Sc2AlN3 (P21/m), neutral Sc-on-Al antisite, 24-atom cell
functional: DFT-r2SCAN
mean outward shift of the defect site's first shell of neighbours: 0.071 Å
largest shift of a host atom: 0.111 Å

SnSi2S3O3 (#1)
functional: HSE06@PBE
theoretical band gap: 3.1 eV

PdPtGe2 (#31), (100) slab, 3.7 Å film
functional: DFT-PBE
work function: 4.8 eV

hexagonal close-packed Os, substitutional Co impurity, 1 in 36
functional: RPBE
remark: doubtful: it includes the strain energy of another functional's geometry
substitution energy: 0.4 eV

wurtzite BP (#186), (10-10) slab, 11.0 Å film
functional: DFT-PBE
electron affinity: 4.5 eV

IrMnB4 (#25), (110) slab, 9.7 Å film
functional: DFT-PBE
remark: doubtful
surface energy: 1.9 J/m2

HgCd2S3 (#156)
functional: DFT-PBE
volume: 26 Å³/atom

SnLi8O6 (#148), Pb-on-Li substitution (3-fold site), 6.25% Pb
functional: DFT-PBEsol
lattice constant a: 5.600 Å
lattice constant c: 16.16 Å
mean distance from the doped site to its 3 nearest neighbours: 2.246 Å
change in volume per atom: 11.75 %

Al3Cu (#12), (010) slab, 8.4 Å film
functional: DFT-PBE
remark: doubtful: it includes the strain energy of another functional's geometry
surface energy: 0.9 J/m2

GaInSSe (#160), sheet, 1 layer
functional: rSCAN
remark: doubtful: it includes the strain energy of another functional's geometry
formation energy: -0.7 eV/atom

PtTiZr2Si4 (#6), Nb-on-Zr substitution (15-fold site), 12.5% Nb
functional: DFT-PBEsol
density of states within about 0.4 eV of the Fermi level: 0.530 states/eV per atom

Pb3SnSeTe3 (P4/mmm), Bi substituting for Pb (next to 1 Se and 5 Te), 1 in 12
functional: DFT-PBE
lattice constant a: 4.563 Å
lattice constant c: 12.84 Å
mean distance from the doped site to its 6 nearest neighbours: 3.169 Å
change in volume per atom: 0.130 %

LuFe2 (Fd-3m), Ta substituting for Lu, 25% Ta
functional: LAK
remark: doubtful: the cell isn't fully relaxed
density of states within about 0.4 eV of the Fermi level: 0.509 states/eV per atom
spin polarisation near the Fermi level: -22.97 %
net spin moment of the cell: 14.24 μB
largest spin moment on one atom: 2.680 μB

AlGa2InSb4 (#160)
functional: DFT-PBEsol
theoretical band gap: 0.0 eV

Pb4S3Se (R-3m), (11-20) surface, 8.4 Å film
functional: DFT-PBEsol
surface energy: 0.4 J/m2

Heusler InAu2Lu, Mg-on-In substitution, 1 in 8
functional: DFT-PBE
remark: doubtful
substitution energy: -0.6 eV

delta-Al3Ni2 (P-3m1), (0001) surface, 9.8 Å film
functional: PBE+D2
remark: doubtful: it includes the strain energy of another functional's geometry
surface energy: 2.1 J/m2

Ga2AlAs3 (P3m1), neutral Al-on-Ga antisite (site 2 of 4), 36-atom cell
functional: DFT-PBE
theoretical widest gap near the Fermi level: 0.600 eV
theoretical gap between filled and empty levels: 0.600 eV

alpha-BiB3O6 (#5), neutral O vacancy (site 1 of 3), 30-atom cell
functional: DFT-PBE
theoretical widest gap near the Fermi level: 2.886 eV
theoretical gap between filled and empty levels: 2.886 eV
experiment: undoped BiB3O6 (C2): band gap = 4.55 eV (single crystal)

4H-SiC
functional: DFT-PBEsol
volume: 10 Å³/atom
experiment: SiC (R3m): volume = 10.34 Å³/atom (diffraction)

ZrSn2S6 (C2/m), sheet, 1 layer
functional: HSE06@PBE
ionization potential: 7.2 eV

ordered AlAs0.5Sb0.5 (#115), Ge-on-As substitution, 1 in 8
functional: MACE-MPA-0 (machine-learned potential)
substitution energy: 1.2 eV

Sb2SeTe2 (#160), sheet, 2 layers
functional: PBE+D3(BJ)
cleavage energy: 0.5 J/m2

ordered PtS0.4Se1.6 (#164)
functional: PBE+D3(BJ)
lattice constant a: 3.734 Å
lattice constant c: 23.84 Å

ordered Mg0.5Zn0.5O (#115), F-on-O substitution, 1 in 16
functional: DFT-PBEsol
theoretical widest gap near the Fermi level: 1.709 eV
theoretical gap between filled and empty levels: 0.000 eV
experiment: Mg0.5Zn0.5O (alloy): band gap = 4.5 eV (film)

ordered Mg0.25Cd0.75O (#36)
functional: DFT-r2SCAN
electron effective mass: 0.19 m_e

VTaO5 (#11), (010) slab, 9.3 Å film
functional: DFT-HSE06
theoretical smallest direct gap: 2.641 eV

MgZnSn2O6 (R3)
functional: DFT-PBEsol
lattice constant a: 5.293 Å
lattice constant c: 14.10 Å
density: 6.161 g/cm³
mean distance to the nearest neighbour: 2.038 Å
mean distance from Sn to its 6 nearest neighbours: 2.089 Å

ordered PdGe0.5Si0.5 (#31)
functional: DFT-PBEsol
density of states within about 0.2 eV of the Fermi level: 0.268 states/eV per atom

ZnSiN2 (R3m)
functional: DFT-PBE
theoretical smallest direct gap: 0.584 eV

ordered Zr0.5Ti0.5Li (#74)
functional: DFT-PBEsol
density: 3.247 g/cm³
mean distance to the nearest neighbour: 2.886 Å
lattice constant a: 4.127 Å
lattice constant b: 4.173 Å
lattice constant c: 18.17 Å
mean distance from Zr to its 12 nearest neighbours: 3.006 Å

ordered Ga0.5Al0.5As (#160), (11-20) slab, 6.0 Å film
functional: DFT-r2SCAN
electron affinity: 4.9 eV